Computed values

ThSiSe (No. 139) by HISS => volume 23.3 Å³/atom
2H-WS2 by optB88-vdW => volume 18.4 Å³/atom [measured: volume 17.68 Å³/atom (diffraction)]
Cd2HgZnSe3S (No. 25), (001) plane strained biaxially by -2.4% by LDA => volume 24.7 Å³/atom
NiAs-type CrTe by LDA => volume 19.6 Å³/atom [measured: volume 21.31 Å³/atom (diffraction)]
ordered Zr0.25Ti0.75Si (No. 8), +1% uniaxial strain parallel to [100] by r2SCAN => volume 15.6 Å³/atom
L10 VPt, (100) plane strained biaxially by +3% by LDA => volume 14.1 Å³/atom [measured: unstrained VPt (P4/mmm): volume 14.08 Å³/atom (diffraction)]
Li3Ti3Ir3Sn2Si (Imm2) by PBEsol => volume 14.5 Å³/atom
MgAg2SiS4 (No. 121) by r2SCAN+D3(BJ) => volume 21.3 Å³/atom
RaMg2S2O (Immm) by PET-MAD-S 1.6 (machine-learned potential) => volume 21.2 Å³/atom
InGa2AlP4 (No. 12) by PBEsol => volume 17.5 Å³/atom
CdAs2 (No. 98), (001) plane strained biaxially by -3% by PET-MAD-S 1.6 (machine-learned potential) => volume 24.6 Å³/atom
WTaAl2 (No. 65) by BEEF-vdW => volume 16.2 Å³/atom